Computed values

When La3Ni2B2N3 (I4/mmm) is calculated with DFT (r2SCAN), the r2SCAN resistivity of a square wire of width 8 nm at 300 K is 34.2 μΩ cm.
When MgGa2Se2S2 (R-3m) is calculated with r2SCAN+rVV10, the ΔEf is -1.04 eV per atom.
We ran hybrid DFT (HSE06) on monoclinic Cu2GeS3 (Cc) and found that its hole Fermi surface complexity factor (HSE06) is 2.7, its smallest eigenvalue of the HSE06 hole effective mass tensor is 0.25 m_e, its maximum effective mass of holes over all directions with the HSE06 hybrid functional is 2.63 m_e, its HSE06 minimum direct VB1–VB2 splitting near the VBM is 0.03 eV, its assured hole Fermi surface complexity factor (HSE06) is 2.7 and its assured m*_DOS,h (HSE06) is 1.19 m_e.
When pilsenite (Bi4Te3) is calculated with vdW-DF3-opt2, the mean atomic volume is 34.6 Å³/atom. In the lab, it shows a volume of 34.22 Å³/atom (diffraction).
When HgZn3Te4 (I-42m) (temperature: 300) is calculated with r2SCAN+rVV10, the lattice thermal conductivity along the most conductive direction at 300 K (BTE, r2SCAN) is 2.97 W m-1 K-1, the r2SCAN-BTE orientationally averaged lattice thermal conductivity at 300 K in the isotopically pure limit is 2.87 W m-1 K-1, the four-phonon contribution to the total scattering rate of heat-carrying phonons at 300 K (BTE, r2SCAN) is 22.8 %, the Λ at κ_cum/κL = 0.5 (r2SCAN phonon BTE, 300 K) is 61.2 nm, the a-axis lattice thermal conductivity at 300 K (r2SCAN, phonon BTE) is 2.97 W m-1 K-1 and the lattice contribution to the thermal conductivity along b at 300 K (Boltzmann transport, r2SCAN meta-GGA) is 2.97 W m-1 K-1.
When double perovskite La2MgTiO6 is calculated with DFT (r2SCAN), the ΔEf is -3.58 eV per atom.
We ran r2SCAN+rVV10 on ZnInAsSe (R3m) and found that its lattice thermal conductivity along the most conductive direction at 300 K (BTE, r2SCAN) is 10.59 W m-1 K-1.
We ran r2SCAN with independent particles and HSE06's gap, at long wavelengths on Li4NH (I41/a) and found that its Δn(ω→0) in the IPA is 0.111 and its independent-particle refractive index in the long-wavelength limit is 2.06.